{"compound": "Li2TbYTe4", "space_group": "P2/m, #10", "method": "HSE06", "remark": "4f levels left out", "computed least direct gap [eV]": 1.01, "computed band gap with spin-orbit coupling [eV]": 0.75}
{"compound": "Rb2HfTe3", "space_group": "C2/c, #15", "method": "HSE06", "computed least direct gap [eV]": 1.85, "computed band gap with spin-orbit coupling [eV]": 1.73}
{"compound": "calcium-ferrite-type CaGa2O4", "space_group": "Pnma", "method": "HSE06", "computed least direct gap [eV]": 5.19, "density [g/cm³]": 5.63, "energy above competing phases [meV/atom]": 43}
{"compound": "C4N4S3", "space_group": "Pbcn, #60", "method": "HSE06", "computed least direct gap [eV]": 3.64}
{"compound": "distrontium stannate", "space_group": "Cmce, #64", "method": "HSE06", "computed least direct gap [eV]": 4.72, "computed band gap with spin-orbit coupling [eV]": 4.61, "lab value": "optical gap = 4.6 eV (roughly, at an unstated temperature, by optical absorption)"}
{"compound": "CaBiO(CO3)F", "space_group": "C2/m, #12", "method": "HSE06", "computed least direct gap [eV]": 4.40}
{"compound": "AgAlSi2As4", "space_group": "I-4", "method": "HSE06+D3", "computed least direct gap [eV]": 1.64, "computed band gap with spin-orbit coupling [eV]": 1.53, "density [g/cm³]": 4.76, "energy above competing phases [meV/atom]": 52}
{"compound": "Sr2Al2O5", "space_group": "Ima2", "method": "HSE06", "computed least direct gap [eV]": 4.57}
{"compound": "yttrium disulfide", "space_group": "P21/c, #14", "method": "HSE06", "computed least direct gap [eV]": 1.99, "computed band gap with spin-orbit coupling [eV]": 1.13}
{"compound": "Ag3SO4", "space_group": "Fm-3m, #225", "method": "r²SCAN", "computed least direct gap [eV]": 3.05}
{"compound": "Bi12RuO20", "space_group": "I23, #197", "method": "HSE06", "computed least direct gap [eV]": 2.08}
{"compound": "Cu2TiMo3Se8", "space_group": "R-3m, #166", "method": "HSE06", "computed least direct gap [eV]": 1.31}
{"compound": "CuInZrSe2S", "space_group": "Pnma, #62", "method": "HSE06", "computed least direct gap [eV]": 0.76, "computed band gap with spin-orbit coupling [eV]": 0.73}
{"compound": "La5Al3Ti3O18", "space_group": "P-1, #2", "method": "HSE06", "computed least direct gap [eV]": 4.32, "density [g/cm³]": 5.94, "energy above competing phases [meV/atom]": 38}
{"compound": "RuIn3", "space_group": "P42/mnm, #136", "method": "r²SCAN", "computed least direct gap [eV]": 0.77}
{"compound": "gadolinium molybdate", "space_group": "P213, #198", "method": "HSE06", "computed least direct gap [eV]": 5.62}
{"compound": "LiHgBO3", "space_group": "P-6, #174", "method": "HSE06", "computed least direct gap [eV]": 2.87}
{"compound": "Bi3TaO7", "space_group": "C2221, #20", "method": "HSE06", "computed least direct gap [eV]": 3.54, "computed band gap with spin-orbit coupling [eV]": 3.03, "density [g/cm³]": 9.36, "energy above competing phases [meV/atom]": 25, "lab value": "Bi3TaO7 (phase not stated): density = 9.327 g/cm³ (from XRD lattice parameters)"}
{"compound": "ScTa3N6", "space_group": "C2/m, #12", "method": "r²SCAN", "computed least direct gap [eV]": 2.24}
{"compound": "Mg4Zn3O7", "space_group": "C2/m", "method": "HSE06", "computed least direct gap [eV]": 4.83}
{"compound": "CdAl3PbAs5", "space_group": "P1, #1", "method": "r²SCAN+rVV10", "computed least direct gap [eV]": 0.88}
{"compound": "Ta2VO6", "space_group": "P42/mnm, #136", "method": "PBE0", "computed least direct gap [eV]": 2.37, "density [g/cm³]": 8.11, "energy above competing phases [meV/atom]": -46}
{"compound": "HgSnSCl2", "space_group": "Cmcm, #63", "method": "HSE06", "computed least direct gap [eV]": 2.73, "computed band gap with spin-orbit coupling [eV]": 2.52}
{"compound": "nickel(II) tellurite", "space_group": "Pnma, #62", "method": "HSE06", "computed least direct gap [eV]": 3.83, "density [g/cm³]": 6.68, "energy above competing phases [meV/atom]": 58}
{"compound": "lanthanum metaborate", "space_group": "C2/c, #15", "method": "HSE06", "computed least direct gap [eV]": 7.34, "density [g/cm³]": 4.20, "lab value": "density = 4.219 g/cm³ (single crystal, calculated from X-ray cell)"}
{"compound": "Ag3AsO4", "space_group": "P-43n", "method": "HSE06", "computed least direct gap [eV]": 1.45, "density [g/cm³]": 6.48, "energy above competing phases [meV/atom]": -90, "lab value": "band gap = 1.6 eV (powder), density = 6.657 g/cm³ (298 K)"}
{"compound": "In2Se5", "space_group": "P212121, #19", "method": "HSE06", "computed least direct gap [eV]": 1.91}
{"compound": "Be2SnSiAs4", "space_group": "Pc", "method": "HSE06", "computed least direct gap [eV]": 1.46, "computed band gap with spin-orbit coupling [eV]": 0.97}
{"compound": "VO2F·H2O", "space_group": "P21, #4", "method": "HSE06", "computed least direct gap [eV]": 3.33}
{"compound": "In4Al2Si3O11", "space_group": "P21212, #18", "method": "HSE06", "computed least direct gap [eV]": 1.97, "computed band gap with spin-orbit coupling [eV]": 1.93, "density [g/cm³]": 3.80, "energy above competing phases [meV/atom]": 137}
{"compound": "BaSrLaAlO5", "space_group": "P4/nmm, #129", "method": "HSE06", "computed least direct gap [eV]": 4.20, "density [g/cm³]": 6.04, "energy above competing phases [meV/atom]": 67}
{"compound": "NaGaSb2", "space_group": "P42/mnm", "method": "HSE06", "computed least direct gap [eV]": 0.80, "computed band gap with spin-orbit coupling [eV]": 0.57}